Simulation summary

Compound; Symmetry; System; Functional; Remark; Result; experimental value
Co5Fe4; #139; -; DFT (PBEsol); -; "mean surface energy of the equilibrium shape 2.743 J/m²; flatness of the equilibrium shape 1; elongation of the equilibrium shape 1.02; sphericity of the equilibrium shape 0.96; formation energy of a 5 nm particle 0.261 eV per atom"; -
AuBaAs; #194; (10-12) slab; r2SCAN meta-GGA; on (10−12), next to As and Ba; "barrier to splitting adsorbed N2 in r2SCAN 3.70 eV; barrier to splitting gaseous N2 in r2SCAN 3.55 eV; transition-state energy for splitting N2 in r2SCAN 3.546 eV"; -
AgNi2Zr2; #127; (100) slab, non-spin-polarized; r2SCAN meta-GGA; -; work function 4.16 eV; -
Sc5Sb3S; #193; -; r²SCAN+rVV10; -; "shear modulus 56 GPa; Young's modulus 139 GPa"; -
InPb2I5; #140; (301) slab; r²SCAN+rVV10; perhaps lowered by a distortion; surface energy 0.26 J/m2; -
Ag16Cu8NiO32P7; #1; -; r2SCAN meta-GGA; -; formation energy -1.15 eV/atom; -
Cs2NiN4O12; #2; -; r²SCAN+rVV10; -; volume 15.0 Å³/atom; -
SrCoGa4; Pmma; -; r2SCAN meta-GGA; -; volume 18.4 Å³/atom; -
Gd3InO; Pm-3m; (110) surface; r2SCAN meta-GGA; -; surface energy 1.23 J/m2; -
Ga8P8Se31S; #1; -; optB86b-vdW; -; "density 4.15 g/cm³; energy above competing phases 19 meV/atom"; -
Ag12BiAl11Se12S12; P1; -; r²SCANh; -; formation energy -0.81 eV/atom; -
Ga8SrGe3Br32; #12; -; rev-vdW-DF2; -; "density 3.84 g/cm³; energy above competing phases 17 meV/atom"; -
Li2NiW2O8; P-1; -; r²SCAN+U; -; bulk modulus 126 GPa; -
ZrHf3O8; #121; (112) slab; r2SCAN meta-GGA; -; surface energy 1.35 J/m2; -
InAl3N4; Cm; -; G0W0 with spin-orbit coupling; -; theoretical band gap 3.95 eV; -
Mo4Ta3Ti2; #139; (103) slab; DFT-LDA; -; work function 4.23 eV; -
Ti9ScN9; #2; -; DFT (PBEsol); -; "density 5.30 g/cm³; energy above competing phases 18 meV/atom; states at Fermi level 0.39 per eV per atom"; -
orthorhombic NbSrO3; -; (001) slab; r2SCAN meta-GGA; -; work function 2.75 eV; -
sodalite-type C4A3; -; -; r2SCAN meta-GGA; -; volume 14.8 Å³/atom; volume 15.12 Å³/atom (diffraction)
SnRh4Sb3; #6; -; r2SCAN meta-GGA; -; "density 10.04 g/cm³; energy above competing phases -9 meV/atom; cohesive energy 4.63 eV/atom; states at Fermi level 0.42 per eV per atom"; -
RbGe3As3; #62; -; DD-r²SCANH with spin-orbit coupling; -; theoretical band gap 1.64 eV; -
NeY16Hf4N20; P-4; no spin; r2SCAN meta-GGA; -; "density 7.11 g/cm³; cohesive energy 6.38 eV/atom; states at Fermi level 0.153 per eV per atom"; -
Zr2Be2Zn; Cmmm; -; r2SCAN meta-GGA; -; volume 15.5 Å³/atom; -
Hf2Ho2O7 pyrochlore; -; -; r2SCAN meta-GGA; -; volume 12.8 Å³/atom; -